Simulation summary

TaNb5S6 (P-31m) / HSE / V/N 15.2 Å³/atom
GeMn4Sn3Sr4 (I4mm, No. 107) / GGA-PBEsol (remark: not the ground state) / V/N 25.5 Å³/atom
Li2ZnBr4 (P-42m) / GGA-PBEsol / V/N 26.6 Å³/atom; vs lab value: Li2ZnBr4 (Pnma): volume = 24.79 Å³/atom (diffraction)
CuGeZr2 (P4/mmm, No. 123) / r²SCAN / V/N 17.9 Å³/atom